Simulation summary

compound	space group	functional	ε(0)	experimental value
cesium molybdenyl iodate (CsMoO₃(IO₃))	Pna2₁	DFT (r2SCAN)	12.7	-
ZnFeVO4	C2/m	r²SCAN+U and HSE06	14.2	-
ZnTiN2	Pna21	DFT (r2SCAN)	14.7	-
LaRhTeO₆	P3̄1c	DFT (r2SCAN)	13.7	-
bismuth tetroxide (BiO₂)	C2/c	DFT (r2SCAN)	26.2	-
As₂P	Cm	r²SCAN and r²SCAN+rVV10	12.6	-
HfZr3Se8	R-3m	r²SCAN and r²SCAN+rVV10	37.9	-
ordered Sr₀.₅Ca₀.₅SiP₂	I4̄	DFT (r2SCAN)	18.1	-
Ba4Ti11O26	P1	DFT (r2SCAN)	39.3	-
Sr2CoRuO6	C2/m	r²SCAN+U and HSE06	34.6	-
ordered In₀.₇₅Al₀.₂₅N	Cm	DFT (r2SCAN)	11.7	-
DyFeO3	Pnma	r²SCAN+U and HSE06	23.5	static permittivity 24.2 (along b, 2 K, LCR meter at 27 kHz)